Q: What does DFT (r2SCAN) give for MoScC2 (P63/mmc)?
A: The number of 3d electrons per scandium atom in filled states is 1.9, the number of 4d electrons per molybdenum atom in filled states is 4.9, the number of 2p electrons per carbon atom in filled states is 3.2 and the mean energy of the filled carbon 2p states measured from the Fermi level is -3.23 eV.

Task: estimate the r2SCAN+rVV10 result for Cr2AsTe6 (P-31m).
Answer: D(EF) 0.38 per eV per atom

Q: What does r2SCAN+U give for Mo2TiSr3O9 (C2)?
A: The avg. Bader vol. (Sr) is 16.1 Å³, the avg. Bader vol. (Ti) is 6.7 Å³, the avg. Bader vol. (Mo) is 9.9 Å³ and the avg. Bader vol. (O) is 12.7 Å³.

Q: What does DFT (r2SCAN) give for ZnRhZr (Cmcm)?
A: The Vzz at the Zn nucleus is 7.89 ×10²¹ V/m², the asymmetry parameter of the electric field gradient at Zn is 0.43, the magnitude of e²qQ/h at the Zn site is 23.3 MHz and the highest-frequency Zn NQR line is 6.75 MHz.

Q: What does DFT (r2SCAN) give for Y8GeAs3Se4 (R-3m)?
A: The volume-specific absorption cross-section σ_abs/V of a small sphere in H₂O (400–700 nm) is 12 μm²/μm³ and the volume-specific absorption cross-section σ_abs/V of a small sphere in H₂O (700–1350 nm) is 18 μm²/μm³.

As measured, S (Fddd) has a volume of 25.76 Å³/atom (298 K, diffraction).
Task: estimate the r2SCAN+rVV10 result for S (P212121).
Answer: V/N 24.5 Å^3/atom

Task: estimate the DFT (r2SCAN) result for SrAgGa2Al (I-4m2).
Answer: reflectance at 450 nm 57 %, reflectance at 550 nm 53 %, reflectance at 633 nm 47 % and reflectance at 650 nm 46 %

Experiment gives Ta2O5 (Amm2) a band gap of 4.0 eV (powder, diffuse reflectance).
Q: What does hybrid DFT (HSE06) give for Ta2O5 (P2/m)?
A: The calculated Eg^dir is 4.13 eV, the calculated Eg (with SOC) is 3.89 eV and the calculated lowest direct bandgap including spin-orbit interaction is 4.08 eV.

Q: What does DFT (r2SCAN) give for Cu2HfSeS2 (C2/m)?
A: The ΔEf is -0.96 eV/atom.

Task: estimate the r2SCAN+U+rVV10 result for K2MnBr6 (P21/c).
Answer: hole mass 2° off the ab-plane normal 1.1 m_0, m* of holes at 2° from the a-axis 2.5 m_0 and hole effective mass along the b axis 2.6 m_0

Task: estimate the DFT (r2SCAN) result for Pd4BaSi4 (I4/m).
Answer: magnitude of e²qQ/h at the Pd site 120 MHz, highest-frequency Pd NQR line 35.6 MHz, Vzz at the Si nucleus -1.85 ×10²¹ V/m² and asymmetry parameter of the electric field gradient at Si 0.99

Q: What does hybrid DFT (HSE06) give for HgLiRbSe2 (I-4m2)?
A: The calculated Eg^dir is 1.57 eV, the calculated Eg (with SOC) is 1.50 eV and the calculated lowest direct bandgap including spin-orbit interaction is 1.50 eV.

Task: estimate the r2SCAN + SOC result for K4(H6TeO6)(P4O12)·2H2O (C2/c).
Answer: magnitude of the valence-band spin splitting 0.00 meV, valence-band spin-splitting coefficient α 0.00 eV Å, conduction-band spin splitting 0.00 meV and linear spin-splitting coefficient of the conduction band 0.00 eV Å

Task: estimate the r2SCAN+rVV10 result for MgBaSe2 (Cmcm).
Answer: V/N 29.4 Å^3/atom

Task: estimate the DFT (r2SCAN) result for ordered CuIn1.5Ga4.5 (Immm).
Answer: ΔEf 0.05 eV/atom

Task: estimate the DFT (r2SCAN) result for TlAu2Li5 (I4/mmm).
Answer: resistivity × MFP, worst axis 13.8 ×10⁻¹⁶ Ω m²